Simulation summary

r2SCAN gives the (0001) surface plane of Zn4Al3 (#176) (6.9-Å-thick slab) a mean distance to the nearest neighbour of 2.729 Å, a distance between the film's outermost nuclei of 4.659 Å and a shortest distance between two atoms of 2.727 Å.
GAM predicts that HfTe2 (#166) has a calculated band gap of 0.00 eV.
HISS gives the (110) surface plane of La6CN2 (#2) (6.2-Å-thick slab) a calculated band gap of 0.00 eV.
HSE06 gives the (11-20) surface plane of RbCdIrCl6 (#149) (13.0-Å-thick slab) a calculated band gap of 2.53 eV.
PBEsol gives a zirconium-on-antimony substitution in famatinite (Cu3SbS4) (1 out of 4) a density of states within about 0.4 eV of the Fermi level of 0.391 states/eV per atom.
r2SCAN gives a lead-on-antimony substitution in Hf6IrSb2 (#157) (1 out of 6) a density of states within about 0.4 eV of the Fermi level of 0.619 states/eV per atom.
r2SCAN predicts that the (11-20) surface plane of SrAl2As2 (#194) (6.0-Å-thick slab) has a work function of 3.98 eV.
HSE06 gives a cobalt-on-palladium substitution in ThPdPb (#216) (1 out of 8) (remark: doubtful: it includes the strain energy of another functional's geometry) a substitution energy of 2.51 eV.
PBEsol predicts that the (010) surface plane of Hf2WTiO8 (#71) (10.0-Å-thick slab) has a net moment of 0.15 μB/atom.
r2SCAN+SOC gives a neutral bismuth interstitial in YRh2Bi2 (#59) (30-atom simulation cell) a density of states within about 0.4 eV of the Fermi level of 0.520 states/eV per atom.
LDA (VWN) predicts that a sheet of ZrSe2 (P63mc) (4 layers) has a calculated band gap of 0.22 eV. In experiments on ZrSe2 (P-3m1), the band gap is 1.1 eV (film, doped, 1 layer, 300 K, ARPES).
r2SCAN gives neutral lithium in an interstitial position in HfVBr6 (#162) (24-atom supercell, referenced to the pure elements) (remark: doubtful: it includes the strain energy of another functional's geometry) a defect formation energy of -1.31 eV.
HSE06 predicts that Mg3CdZn2Te6 (P1) has a calculated widest gap near the Fermi level of 2.323 eV and a calculated gap between filled and empty levels of 2.323 eV.
r2SCAN gives a neutral Ti vacancy (13-fold site) in Ti4CoAg (P4/mmm) (24-atom cell) a mean outward shift of the defect site's first shell of neighbours of -0.016 Å and a largest shift of a host atom of 0.103 Å.
HSE06 gives SnPt23Al8 (#123) a density of states within about 0.4 eV of the Fermi level of 0.344 states/eV per atom.
r2SCAN+SOC gives the (010) surface plane of BaPd2Al5 (#71) (14.6-Å-thick slab) a work function of 3.39 eV.